compound, space group, case, observed, theory, remark, result
Cd2SnGeO6, R3, -, -, MACE-MPA-0 (machine-learned potential), -, shear modulus (Hill average) 43.37 GPa; Young's modulus (Hill average) 117.4 GPa; elastic constant C11 252.6 GPa; elastic constant C12 123.2 GPa; elastic constant C13 75.48 GPa; elastic constant C33 179.3 GPa
Ba3W2O8, R-3m, -, -, DFT-PBE, doubtful, density of states within about 0.4 eV of the Fermi level 0.596 states/eV per atom
HILi2O, Pnma, -, volume 19.12 Å³/atom (diffraction), DFT-r2SCAN, -, volume 19.1 Å³ per atom
hcp Pd, -, -, -, PET-OMat-S (machine-learned potential), -, lowest optical phonon at the zone centre (negative if imaginary) 71.38 cm⁻¹
Ru3Sb, Pmmn, -, -, DFT-PBEsol, -, elastic Debye temperature 347.6 K
B4N3P, P-6m2, -, -, PBEsol+D3, -, calculated band gap 0.32 eV
AgNaO, I4/mmm, -2% uniaxial strain parallel to [001], -, DFT-PBE, -, calculated smallest direct gap 1.399 eV
monoclinic AlNbO4, C2/m, on the lattice of GaNbO4, -, SCAN, -, mean electron effective mass 1.58 electron masses
Ge2Sb2Te5, P1, -, Ge2Sb2Te5 (phase not stated): density 6.15 g/cm³ (approximate), DFT-PBEsol, -, lattice constant a 6.029 Å; lattice constant b 7.313 Å; lattice constant c 7.313 Å; density 6.317 g/cm³; mean distance to the nearest neighbour 2.859 Å
Se3TeTi4, P-6m2, -, -, DFT-r2SCAN, -, density of states within about 0.2 eV of the Fermi level 0.625 states/eV per atom
Nb3O8Ta, C222, "+1.5% shear, axes [100] and [001]", -, DFT-PBEsol, -, density of states within about 0.4 eV of the Fermi level 0.202 states/eV per atom; energy relative to the unstrained cell 1.237 meV/atom; shear stress 3.151 GPa
LaFeO3, Pnma, +0.75% biaxial strain in the (010) plane, "unstrained LaFeO3 (Pnma): volume 12.10 Å³/atom (50 K, diffraction)", DFT-PBEsol, -, volume 11.3 Å³ per atom